Computed values

At the DFT (PBEsol) level, rhombohedral CdGaSbTe (space group R3m, No. 160) shows a formation energy per atom of -0.2 eV atom⁻¹.
According to RPBE against the same mixture relaxed again, Sc5Sb2 (space group Cmcm) (compare: mixture) has an E_RPBE(compound) − E_RPBE(competing-phase mixture) of 16 meV/atom.
According to r2SCAN+rVV10, rhombohedral magnesium cyanamide (space group R-3m, No. 166) has an energy of the self-trapped hole level above the valence band maximum of 0.89 eV and a self-trapping energy of the hole polaron of 0.218 eV.
At the r2SCAN+rVV10 level, a (102)-oriented orthorhombic Ho3AlC3 surface (space group Pmma, No. 51) shows a γ_surf of 1.8 J m-2.
At the DFT (r2SCAN) level, tetragonal ordered Cd0.5Zn0.5Se (space group P-4m2, No. 115) shows a formation energy per atom of -0.8 eV atom⁻¹.
According to r2SCAN, quasi-harmonic to first order, Bi2Mg4O9 (space group P-3c1) has a r²SCAN orientation-averaged coefficient of linear thermal expansion at room temperature of 8.5 ×10⁻⁶ K⁻¹, a linear thermal expansivity α averaged from 300 K to 1000 K using the r2SCAN meta-GGA of 10.4 ×10⁻⁶ K⁻¹, a mode-averaged Grüneisen parameter at room temperature calculated with the r²SCAN functional of 1.25 and a (∂P/∂T)_V at room temperature (r2SCAN) of 3.45 MPa/K.
At the RPBE level, a (112)-oriented orthorhombic SmRhIn2 surface (space group Cmcm, No. 63) shows an E_ads(S) from RPBE of -1.40 eV.
At the r2SCAN+rVV10 level, Th2AsTe2 (space group P-3m1) shows a γ (most stable face and termination) of 0.14 J m-2 and a Φ (lowest-energy face, lowest-energy termination) of 5.11 eV.
At the DFT (r2SCAN) level, MgPd14In (space group P4/mmm) shows an atomic volume of 15 A^3/atom.
According to DFT (r2SCAN), the (11-1) surface of Ca2LuNbO6 (space group P21/c) has a γ_surf of 1.3 J m-2.
At the DFT (r2SCAN) level, tetragonal TiTa2W2Cu2 (space group I4/mmm, No. 139) shows a bulk modulus of 193 GPa.
At the DFT (PBEsol) level, rhombohedral La4Ti3O12 (space group R-3, No. 148) shows an atomic volume of 12 A^3/atom. Experiment gives it a volume of 12.33 Å³/atom (diffraction).
According to DFT (r2SCAN), monoclinic CuGe2As3 (space group Cc, No. 9) has an atomic volume of 22 A^3/atom.
At the DFT (r2SCAN) level, a (001)-oriented tetragonal ditungsten boride surface (space group I4/mcm, No. 140) shows a workfunction of 5.0 eV.
According to vdW-DF3-opt2, trigonal PbSb4Te7 (space group P-3m1, No. 164) has a net magnetic moment μ of 0.0 μB/atom.
According to DFT (r2SCAN), a (101)-oriented monoclinic La3RhIr surface (space group C2/m, No. 12) (remark: perhaps lowered by a distortion) has a γ_surf of 0.8 J m-2.
At the DFT (r2SCAN) level, the (110) surface of SrSmGa3O7 (space group Cmm2) shows a γ_surf of 1.6 J m-2.
According to DFT (r2SCAN), a (110)-oriented cubic Ta2MoIr surface (space group Fm-3m, No. 225) (remark: on (110), C next to Ta, H to Mo and Ta) has a r2SCAN energy of CH4 fragments coadsorbed on neighboring sites of -0.56 eV.
At the hybrid DFT (HSE06) level, triclinic ordered Hf0.75Zr0.25O2 (space group P1, No. 1) shows a calculated minimum direct energy gap of 6.05 eV and a calculated band gap including spin-orbit coupling of 5.76 eV.
According to DFT (r2SCAN), Sn8Ge15RuO48 (space group P1) has a net magnetic moment μ of 0.0 μB/atom.
At the DFT (r2SCAN) level, the (1-10) surface of Mo12CrSi23 (space group P1) shows a γ_surf of 2.0 J m-2.
According to DFT (r2SCAN), ScNiGa2 (space group Cmcm) has a calculated density of 6.60 g cm⁻³, an energy above the convex hull of competing phases of -44 meV/atom, an atomisation energy per atom of 4.28 eV atom⁻¹ and a Fermi-level density of states of 0.37 per eV per atom.
According to DFT (r2SCAN), orthorhombic Ca7SiN6 (space group Pbcn, No. 60) has a bulk modulus of 87 GPa.
At the r2SCAN+rVV10 level, monoclinic Cu2CdSnTe3Se (space group Cm, No. 8) shows a calculated density of 6.02 g cm⁻³, an energy above the convex hull of competing phases of 25 meV/atom and an atomisation energy per atom of 3.19 eV atom⁻¹.